| Crystal | Symmetry | Method | Atomic volume [A^3/atom] | expt. |
|---|---|---|---|---|
| monoclinic KAg3S2 | C2/m | r2SCAN | 22 | - |
| tetragonal Rh8PtAu | P4/mmm | r2SCAN | 14 | - |
| ZrTe5 | Cmcm | r2SCAN+rVV10 | 34 | - |
| rhombohedral Sc2MgPo2Te2 | R-3m | r2SCAN+rVV10 | 30 | - |
| Ge2TeSe | Pm | r2SCAN+D4 | 26 | - |
| ScNi3 | Pm-3m | BEEF-vdW | 13 | - |
| rhombohedral Ba3Pt2 | R-3 | r2SCAN | 34 | - |
| hexagonal Th5Sn3 | P63/mcm | PBE | 31 | volume 30.53 Å³/atom (diffraction) |